Calculated properties

Compound & Space group & Case & Theory & Remark & Result & experiment \\
\hline
hcp lanthanum & P6$_3$/mmc, hexagonal & - & BLYP & - & mean atomic volume 40.6 Å3/atom & La (Fm-3m): volume = 37.03 Å³/atom (diffraction) \\
ZrTiN2O & Cm & at 20 GPa & DFT (PBEsol) & - & mean atomic volume 10.1 Å3/atom & - \\
HfTi$_3$N$_2$ & Amm2, orthorhombic & - & DFT (PBE) & - & D(E) averaged from about 0.2 eV below to about 0.2 eV above E$_F$ 0.470 states/eV per atom & - \\
Sn$_2$Cu & Fm$\bar{3}$m, cubic & - & DFT (PBE) & - & bulk modulus K 66 GPa & - \\
cubic perovskite lanthanum manganite & - & at 12 GPa & CHGNet 0.3.0 (machine-learned potential) & - & mean atomic volume 11.6 Å3/atom & LaMnO3 (Pnma) at ambient pressure: volume = 12.24 Å³/atom (298 K, diffraction) \\
NaGe2 & P-3m1 & - & PBE+D3(BJ) & without LO-TO splitting & highest Γ-point phonon frequency 251 cm⁻¹ & - \\
ScGaAl$_2$O$_6$ & P$\bar{3}$m1, trigonal & - & DFT (PBEsol) & - & theoretical bandgap energy 3.39 eV & - \\
cesium hexafluorosilicate & Fm$\bar{3}$m, cubic & at 5 GPa & mBJ+SOC & - & electron effective mass m* 0.75 m_e & - \\
indium(I) iodide & Fm$\bar{3}$m, cubic & - & SCAN & - & mean atomic volume 42.2 Å3/atom & InI (Cmcm): volume = 37.35 Å³/atom (diffraction) \\
α-quartz SiO2 & P3121 & -1.2% biaxial strain in the (0001) plane & Tersoff (force field) & - & mean atomic volume 13.6 Å3/atom & unstrained SiO2 (P3221): volume = 12.57 Å³/atom (diffraction) \\
ScInN2 & R-3m & +0.5% biaxial strain in the (0001) plane & DFT (PBE) & - & lowest Γ-point phonon frequency excluding acoustic modes (imaginary reported as negative) 96.02 cm⁻¹; mean high-frequency relative permittivity 10.03; n$_∞$ (orientational average) 3.167 & - \\
WMoS$_3$Se & P3m1, trigonal & - & hybrid DFT (HSE06) & - & theoretical bandgap energy 1.27 eV & - \\
bismuth trifluoride & Pm$\bar{3}$m, cubic & - & DFT (r2SCAN) & - & mean atomic volume 23.1 Å3/atom & BiF3 (Fm-3m): volume = 12.09 Å³/atom (295 K, diffraction) \\
AlInO$_3$ & R3c, rhombohedral & - & DFT (PBEsol) & - & lattice parameter a 5.150 Å; unit-cell parameter c 13.34 Å; mass per unit volume 6.172 g/cm3; nearest-neighbor distance averaged over all atoms 1.935 Å; shortest In nearest-neighbour distance 2.105 Å; first-shell In bond distance (max.) 2.285 Å & - \\
Ruddlesden-Popper strontium orthostannate & I4/mmm, tetragonal & +1% biaxial strain in the (001) plane & DFT (PBEsol) & - & electron effective mass m* 0.35 m_e & - \\
manganese & Im$\bar{3}$m, cubic & - & MACE-MPA-0 (machine-learned potential) & - & mean atomic volume 11.0 Å3/atom & Mn (I-43m): volume = 12.21 Å³/atom (298 K, diffraction) \\
In$_4$GaAl$_2$P$_7$ & R3m, rhombohedral & - & DFT (PBE) & doubtful: it includes the strain energy of another functional's geometry & formation energy from the elements -0.33 eV atom⁻¹ & - \\
Ga$_2$AlN$_3$ & I$\bar{4}$m2, tetragonal & - & RPBE & - & theoretical smallest valence-to-conduction band gap at the same k-point 2.031 eV & Ga2AlN3 (alloy, P63mc): band gap = 4.09 eV (film, photoluminescence peak) \\
SnSiO$_4$ & Cmmm, orthorhombic & +1.5% biaxial strain in the (010) plane & DFT (PBEsol) & - & first-shell Sn bond distance (max.) 2.074 Å; (010) out-of-plane strain -0.329 % & - \\
Ti$_2$W$_2$Cu & Cm, monoclinic & +2% uniaxial strain along [010], other dimensions held & DFT (PBEsol) & - & D(E) averaged from about 0.2 eV below to about 0.2 eV above E$_F$ 1.029 states/eV per atom; E$_{strain}$ 4.433 meV/atom; σ$_{uniaxial}$ (tensile > 0) 4.927 GPa & - \\
BiScAl$_2$O$_6$ & P2$_1$/c, monoclinic & - & DFT (PBEsol) & - & mean atomic volume 11.9 Å3/atom & - \\
WMoS4 & - & sheet & DFT (r2SCAN) & - & E$_{vac}$ − E$_{VBM}$ 6.05 eV & - \\
NdVO$_3$ & Pm$\bar{3}$m, cubic & - & MACE-MPA-0 (machine-learned potential) & - & mean atomic volume 12.2 Å3/atom & volume = 11.77 Å³/atom (diffraction) \\
Ni$_4$SiGe$_3$ & Pm, monoclinic & - & SCAN & - & D(E) averaged from about 0.2 eV below to about 0.2 eV above E$_F$ 0.267 states/eV per atom & - \\